Calculated properties

* NiPtGe2 [Pmn21]: MACE-MPA-0 (machine-learned potential) average volume per atom 15 Å3/atom
* Cd4Te3S [P-43m]: LDA average volume per atom 31 Å3/atom
* Ni2CoFe [Pmmm]: MACE-MPA-0 (machine-learned potential) average volume per atom 11 Å3/atom
* rock-salt RbF [Fm-3m]: LAK average volume per atom 22 Å3/atom [observed: volume = 22.43 Å³/atom (diffraction)]
* Zn3Mg3Hg4S4Te6 [Pm]: SevenNet-l3i5+D3(BJ) (machine-learned potential) average volume per atom 28 Å3/atom
* Bi2Sb4Se2Te7 [C2/m]: PBE+D3(BJ) average volume per atom 31 Å3/atom
* Au3LiRb2 [P-3m1]: PET-MAD-S 1.6 (machine-learned potential) average volume per atom 32 Å3/atom
* AlGaMnSe4 [R3m]: PBE+D3(BJ) average volume per atom 23 Å3/atom
* Mg3Zn2O5 [C2/m]: SevenNet-l3i5 (machine-learned potential) average volume per atom 10 Å3/atom
* Sn2Te2SSe [Cm]: PBE+D3(BJ) average volume per atom 27 Å3/atom
* Mg3PSb [Cmme]: PBE average volume per atom 25 Å3/atom
* ZrAsBr [P3m1]: PBE+D3(BJ) average volume per atom 25 Å3/atom